First-principles data

r2SCAN run on Sc2WC2 (C2/c) finished: V/N = 14.0 Å^3/atom
r2SCAN run on Cr3Si (Pm-3n), (110)-oriented surface finished: γ_surf = 2.57 J m⁻²
r2SCAN run on Mg2OsCu3 (R-3m) finished: formation energy per atom = 0.09 eV per atom
r2SCAN run on Ba3In2O5F2 (I4/mmm) (remark: or more) finished: hole effective mass in the heaviest direction = 50 m0
r2SCAN run on Mg2CdZnO4 (I-42m) finished: volumetric mass density = 4.71 g/cc, formation energy with respect to competing phases = 99 meV/atom, crystal binding energy relative to isolated atoms = 4.28 eV per atom
r2SCAN run on ThSi2 (P6/mmm) finished: V/N = 20.4 Å^3/atom [experimental value: volume 19.35 Å³/atom (diffraction)]
r2SCAN run on Li2Cu4S3 (C2/m) finished: V/N = 15.3 Å^3/atom
RPBE run on Pr3CuSi2 (Pnma), compare: elements (remark: 4f levels left out) finished: volume calculated with the RPBE functional = 25.98 Å^3/atom, RPBE formation energy = -0.554 eV per atom